At the MACE-MPA-0 (machine-learned potential) level, WSiC2 (space group P3m1) shows a formation enthalpy of 0.19 eV atom⁻¹.
At the DFT (r2SCAN) level, L12 Pt3Sn (remark: doubtful: it includes the strain energy of another functional's geometry) shows a formation enthalpy of -0.40 eV atom⁻¹. In experiments on it, the formation enthalpy is -200 kJ/mol (give or take 0.022, at 298 K, by direct calorimetry).
At the DFT (PBEsol) level, ordered Cd0.5Zn0.5Te (space group P-4m2) shows a formation enthalpy of -0.37 eV atom⁻¹.
At the DFT (PBE) level, Ni3Y2S2 (space group R-3m) shows a formation enthalpy of -0.81 eV atom⁻¹.
According to PET-OMAD-S (machine-learned potential), K3AgBr4 (space group Pm-3m) has a formation enthalpy of -1.40 eV atom⁻¹.
According to DFT (PBEsol), ordered Hf0.25Ti0.75N (space group Cmmm) has a formation enthalpy of -1.89 eV atom⁻¹.
According to DFT (PBEsol), Al3Sb2As (space group I-4m2) has a formation enthalpy of -0.19 eV atom⁻¹.
At the DFT (PBE) level, TiMoC (space group P3m1) shows a formation enthalpy of -0.50 eV atom⁻¹.
According to revTPSS, TiS2 (space group I4_1/amd) has a formation enthalpy of -1.18 eV atom⁻¹. When TiS2 (P-3m1) is measured, the formation enthalpy is -407 kJ/mol (powder, thermochemical tables of Kubaschewski et al.).
At the DFT (PBE) level, TiRuGe (space group P4/nmm) shows a formation enthalpy of -0.52 eV atom⁻¹.
At the TPSS level, TaW2Mo (space group Pmmm) (remark: doubtful: it includes the strain energy of another functional's geometry) shows a formation enthalpy of -0.10 eV atom⁻¹.
At the DFT (PBEsol) level, SnMoSe4 (space group I-4) shows a formation enthalpy of -0.16 eV atom⁻¹.
At the PET-OMAD-S (machine-learned potential) level, ordered Zr0.5Ti0.5N (space group R-3m) shows a formation enthalpy of -1.92 eV atom⁻¹.
At the DFT (PBEsol) level, Ca2AsI (space group R-3m) shows a formation enthalpy of -1.50 eV atom⁻¹.
At the DFT (PBEsol) level, MoSiC2 (space group P-4m2) shows a formation enthalpy of 0.27 eV atom⁻¹.
At the DFT (PBE) level, LaRu2P2 (space group I4/mmm) (remark: doubtful: it includes the strain energy of another functional's geometry) shows a formation enthalpy of -1.00 eV atom⁻¹.
At the PET-OMAD-S (machine-learned potential) level, TiRh2In (space group Fm-3m) shows a formation enthalpy of -0.66 eV atom⁻¹.
According to PET-OMat-S (machine-learned potential), LaVBN (space group P4/nmm) has a formation enthalpy of -0.82 eV atom⁻¹.
According to DFT (PBEsol), Ti2RuAl5 (space group P4/mmm) has a formation enthalpy of -0.35 eV atom⁻¹.
At the RPBE level, TiMoN (space group I-4m2) shows a formation enthalpy of -0.69 eV atom⁻¹.
According to WC, KBiS2 (space group R-3m) (remark: doubtful: it includes the strain energy of another functional's geometry) has a formation enthalpy of -0.83 eV atom⁻¹.
At the PET-OMat-S (machine-learned potential) level, B2 TiOs (space group Pm-3m) shows a formation enthalpy of -0.72 eV atom⁻¹.
According to DFT (PBEsol), LaAg3B2 (space group P6/mmm) has a formation enthalpy of 0.35 eV atom⁻¹.
According to DFT (r2SCAN), SrMgSi (space group P-6m2) has a formation enthalpy of -0.32 eV atom⁻¹.
According to DFT (PBEsol), Ti3WAl2C2 (space group P3m1) has a formation enthalpy of -0.65 eV atom⁻¹.
According to MS2, SrCd2Sb2 (space group P-3m1) (remark: doubtful: it includes the strain energy of another functional's geometry) has a formation enthalpy of -0.51 eV atom⁻¹.
According to DFT (PBE), alpha-CsCl has a formation enthalpy of -1.97 eV atom⁻¹. In the lab, it shows a formation enthalpy of -443.04 kJ/mol (298 K).
According to DFT (r2SCAN), Ti2CSn MAX phase (space group P63/mmc) has a formation enthalpy of -0.84 eV atom⁻¹.
According to PET-OMAD-S (machine-learned potential), Na3Sc2InS6 (space group C2/m) has a formation enthalpy of -1.48 eV atom⁻¹.
At the DFT (PBEsol) level, TiSi (space group Fm-3m) shows a formation enthalpy of -0.49 eV atom⁻¹. In the lab, TiSi (Pnma) shows a formation enthalpy of -39.2 kcal/mol (298 K).
At the DFT (PBEsol) level, W3Ta (space group P4_2/mmc) shows a formation enthalpy of 0.06 eV atom⁻¹.
According to PET-MAD-S 1.6 (machine-learned potential), SbBN2 (space group P-4m2) has a formation enthalpy of 0.38 eV atom⁻¹.